## FeCo2 intermetallic (space group P-3m1, trigonal), (0001)-oriented surface, 6.1 Å film
DFT (PBEsol) results
magnetic moment per atom: 1.9 μB/atom

## magnesium manganese titanium oxide (MgMnTi2O6) (space group R3, rhombohedral), neutral Mg-site vacancy, 40-atom cell
DFT (PBE) results
average outward relaxation of the first-neighbor shell around the defect: 0.173 Å
largest displacement magnitude among host-lattice atoms: 0.214 Å

## K2WBr5Cl (space group I4mm)
DFT (PBEsol) results
remark: doubtful
D(E) averaged from about 0.4 eV below to about 0.4 eV above EF: 0.736 states/eV per atom

## HfRu intermetallic (space group Cmmm, orthorhombic), under -2% of biaxial strain in the (110) plane
DFT (PBEsol) results
unit cell dimension a: 4.448 Å
cell parameter along the b axis: 4.617 Å
c-axis lattice parameter: 3.145 Å

## TiSSe (space group P-3m1), Br substituting for S, 1 in 8
r²SCAN+D3(BJ) results
remark: doubtful
D(E) averaged from about 0.4 eV below to about 0.4 eV above EF: 0.423 states/eV per atom

## In4Te2SeS, 2D sheet
DFT (PBE) results
average two-dimensional elastic modulus E2D: 42.54 N/m

## LiBiO3 (space group R-3c), (11-20) surface, 10.8 Å film
SevenNet-0 (machine-learned potential) results
surface energy σ: 0.9 J/m²

## α-SnO (space group P4/nmm), sheet, 1 layer
PBE+D3(BJ) results
VBM depth below vacuum: 5.4 eV
expt.: SnO (P4/nmm): ionisation energy = 4.65 eV (film, p-type, measured in air, photoelectron spectroscopy in air)

## In2PSb (space group R3m, rhombohedral)
DFT (PBEsol) results
D(E) averaged from about 0.4 eV below to about 0.4 eV above EF: 0.070 states/eV per atom

## nickel silicide (NiSi) (space group Pmmn, orthorhombic), (110)-oriented surface, 8.8 Å film
DFT (PBEsol) results
E_vac − EF: 4.9 eV
expt.: NiSi (Pnma): work function = 4.82 eV

## PtNi3Al4 intermetallic (space group P4/mmm, tetragonal), (110)-oriented surface, 8.2 Å film
DFT (PBEsol) results
E_vac − EF: 4.8 eV

## SrCd intermetallic, (110)-oriented slab, about 11 Å thick, with Ca for the outermost Sr
LDA (VWN) results
D(E) averaged from about 0.2 eV below to about 0.2 eV above EF: 0.849 states/eV per atom

## tin oxide (SnO2) (space group P42/nmc, tetragonal)
DFT (r2SCAN) results
highest Gamma-point phonon wavenumber of the calculated cell: 736.0 cm^-1

## barium palladium arsenide (BaPd2As2) (space group P2/m, monoclinic)
optB88-vdW results
D(E) averaged from about 0.4 eV below to about 0.4 eV above EF: 0.432 states/eV per atom

## zirconium tin telluride (ZrSnTe4), neutral Sn-site vacancy in a sheet, 36-atom cell
DFT (PBEsol) results
D(E) averaged from about 0.4 eV below to about 0.4 eV above EF: 0.356 states/eV per atom

## tausonite (SrTiO3), neutral interstitial H atom, 40-atom cell
revPBE results
cell spin magnetic moment: 1 μB
maximum local spin moment: 0.413 μB

## A15 Nb3Al (space group Pm-3n, cubic)
DFT (PBEsol) results
formation energy from the elements: -0.2 eV per atom
expt.: formation enthalpy = -77 kJ/mol (powder, 298 K, Knudsen effusion vapour pressure)

## Al4PAs3 (space group Pmm2), Pb substituting for Al (next to 4 As), 1 in 16
PBEsol+D3(BJ) results
remark: doubtful: it includes the strain energy of another functional's geometry
substitutional energy: 2.2 eV

## (010)-oriented Pt2GeSi surface (space group P21/m, monoclinic), 3.7 Å film
BLYP results
remark: doubtful: it includes the strain energy of another functional's geometry
surface energy σ: 0.4 J/m²

## Li4Ag8Zn3Ga intermetallic (space group Pm-3m, cubic)
DFT (PBE) results
remark: doubtful: it includes the strain energy of another functional's geometry
formation energy from the elements: -0.2 eV per atom

## B1 MgO
MACE-MPA-0 (machine-learned potential) results
V/N: 10 Å3/atom
expt.: volume = 9.34 Å³/atom (diffraction)

## GeSi2 (space group P3m1, trigonal), substitutional P on the Si site (site 1 of 8), 1 in 32
DFT (LDA) results
calculated E_gap (HOMO-LUMO): 0.000 eV

## titanium zirconium oxide (Ti3ZrO8) (space group Pmm2, orthorhombic), neutral O-site vacancy (site 5 of 6), 48-atom cell, from the pure elements
MACE-MPA-0+D3(BJ) (machine-learned potential) results
defect formation energy: 4.4 eV

## (010)-oriented β-FeB surface, 8.8 Å film
PET-OMat-S (machine-learned potential) results
surface energy σ: 3.0 J/m²

## ScAlN2 (space group P3m1)
DFT (PBE) results
calculated energy gap: 3.3 eV

## Li2Mg4CoAu intermetallic (space group R-3m, rhombohedral), (11-20)-oriented surface, 9.0 Å film
DFT (PBEsol) results
E_vac − EF: 3.9 eV

## 8H-ZnS (space group P63mc, hexagonal)
DFT (PBEsol) results
unit cell dimension a: 3.789 Å
c-axis lattice parameter: 24.79 Å
expt.: a = 3.82, c = 24.96 Å (8H)

## Mg3Cd5Zn2S6Se4 (space group P1)
DFT (PBEsol) results
formation energy from the elements: -0.8 eV per atom

## Zn6S4TeSe (space group R3)
SevenNet-0 (machine-learned potential) results
V/N: 22 Å3/atom

## Ir3Ni2 intermetallic (space group C2/m, monoclinic)
DFT (PBEsol) results
unit cell dimension a: 8.748 Å
cell parameter along the b axis: 2.671 Å
c-axis lattice parameter: 6.337 Å
density: 18.12 g/cc
⟨dNN⟩: 2.542 Å
cell angle beta (conventional cell): 120.8 degrees

## hafnium tin sulfide (HfSn2S6) (space group C2/m, monoclinic)
GLLB-SC results
hole effective mass (harmonic mean over directions): 0.617 m₀

## (110)-oriented alpha-ZnCl2 surface, 7.8 Å film
PBE+D3 results
VBM depth below vacuum: 7.7 eV